Calculated properties

formula, space group, system, functional, remark, result, experimental value
InAl₂GaBAs₅, Cm, (001) in-plane biaxial strain of +3%, DFT-r2SCAN, -, lowest optical phonon at the zone centre (negative if imaginary) 59.95 cm⁻¹, -
Pb₂ZrTiO₆, Cm, "-4.5% biaxial strain in (010), no Poisson relaxation", DFT-HSE06, -, "theoretical smallest direct gap 3.349 eV; energy relative to the unstrained cell 55.83 meV/atom; mean in-plane stress, positive in tension -16.30 GPa", -
Hf₅Ru₃, P4/mmm, -, DFT-PBEsol, -, bulk modulus 175 GPa, -
MgHgZnCdTe₄, Cm, -, DD-PBE0, -, theoretical band gap 1.28 eV, -
VZn₂Al, P4/mmm, cell parameters taken from NbZn₂Al, PET-OMAD-S (machine-learned potential), without LO-TO splitting, highest zone-center phonon frequency 290 cm⁻¹, -
Ba₂Cu₂STeSe, Cm, -, DFT-HSE06, -, volume 26.4 Å³ per atom, -
HfZrN₂, Pmma, -, r²SCAN+SOC, -, formation energy -1.88 eV per atom, -
CaLaSe₂, P4/mmm, -, MACE-MPA-0 (machine-learned potential), without LO-TO splitting, highest zone-center phonon frequency 168 cm⁻¹, -
Cs₂KRbPt₂C₄, Cm, -, LAK, doubtful: it includes the strain energy of another functional's geometry, formation energy -0.31 eV per atom, -
Ag₄C₂S₅O, P1, -, DFT-PBEsol, -, formation energy -0.02 eV per atom, -
AuCl, Cmme, -, DD-RSH-CAM, -, theoretical band gap 3.10 eV, -
alpha-ZrSi, -, -, DFT-PBEsol, -, bulk modulus 152 GPa, -
CaC2-III, C2/m, -, DFT (LDA), -, volume 15.1 Å³ per atom, CaC2 (P-1): volume 16.32 Å³/atom (diffraction)
MgLiCuZn, F-43m, -, DFT-PBEsol, -, volume 14.8 Å³ per atom, -
Al5As3O3, Pmm2, -, DFT (LDA), -, formation energy -1.51 eV per atom, -
NaLu2NbO6, R3, -, DFT-PBEsol, -, static dielectric constant 15.4, -